Computed values

With hybrid DFT (HSE06), we obtain for Au2InSn3 (P-4m2, #115) (remark: without LO-TO splitting) a highest zone-center phonon frequency of 144 cm-1. With DFT-PBEsol, we obtain for NbGa3 (I4/mmm, #139) (remark: without LO-TO splitting) a highest zone-center phonon frequency of 250 cm-1. Calculations on K2CdSiO4 (I-4, #82) with DFT-PBEsol (remark: without LO-TO splitting) yield a highest zone-center phonon frequency of 856 cm-1. With hybrid DFT (HSE06), we obtain for EuAgSeF (P4/nmm) (+2% uniaxial strain along [110]) (remark: without LO-TO splitting) a highest zone-center phonon frequency of 273 cm-1. Calculations on L12 Pt3In (Pm-3m) with DFT-PBEsol (remark: without LO-TO splitting) yield a highest zone-center phonon frequency of 187 cm-1. Calculations on BaScZn4 (Pmmm) with DFT (LDA) (remark: without LO-TO splitting) yield a highest zone-center phonon frequency of 258 cm-1. With BEEF-vdW, we obtain for SnSb2Te4 (R-3m, #166) (+2.4% biaxial strain parallel to (0001), zero out-of-plane strain) (remark: without LO-TO splitting) a highest zone-center phonon frequency of 147 cm-1. When unstrained SnSb2Te4 (rhombohedral septuple-layer, R-3m) is measured, the highest zone-centre phonon is 162.4 cm⁻¹ (single crystal, 300 K, Raman). With BLYP+D3(BJ), we obtain for CuHg2GaSe4 (I-42m, #121) (remark: without LO-TO splitting) a highest zone-center phonon frequency of 239 cm-1. Calculations on wurtzite CdS (-0.5% [1-100] uniaxial strain) with DFT-PBEsol (remark: without LO-TO splitting) yield a highest zone-center phonon frequency of 297 cm-1. When CdS (F-43m) is measured, the highest zone-centre phonon is 246 cm⁻¹ (film, 4.1 nm, 100 K, in situ resonant Raman). With DFT (r2SCAN), we obtain for L12 MnNi3 (+1.6% biaxial strain parallel to (001), zero out-of-plane strain) (remark: without LO-TO splitting) a highest zone-center phonon frequency of 283 cm-1. Calculations on MnP-type NiSi (ε_biax = -1% in the (100) plane) with DFT (r2SCAN) (remark: without LO-TO splitting) yield a highest zone-center phonon frequency of 422 cm-1. When NiSi (Pnma) is measured, the highest zone-centre phonon is 398 cm⁻¹ (film, Raman scattering at room temperature). With SevenNet-l3i5 (machine-learned potential), we obtain for V2Al3 (C2/m) (remark: doubtful: it relaxed to a cell whose proportions differ from the given one's by over 8%; without LO-TO splitting) a highest zone-center phonon frequency of 351 cm-1. Calculations on Mg3AlGaS6 (R3m, #160) with MACE-MPA-0 (machine-learned potential) (remark: without LO-TO splitting) yield a highest zone-center phonon frequency of 423 cm-1. With DFT (r2SCAN), we obtain for Fr2CuAgTiS4 (C222, #21) (-2% [010] uniaxial strain) (remark: without LO-TO splitting) a highest zone-center phonon frequency of 421 cm-1. Calculations on ScTaAg8 (P4/m, #83) with MACE-MPA-0 (machine-learned potential) (remark: without LO-TO splitting) yield a highest zone-center phonon frequency of 177 cm-1. With DFT (r2SCAN), we obtain for LiAgSO4 (I-4, #82) (remark: without LO-TO splitting) a highest zone-center phonon frequency of 1091 cm-1.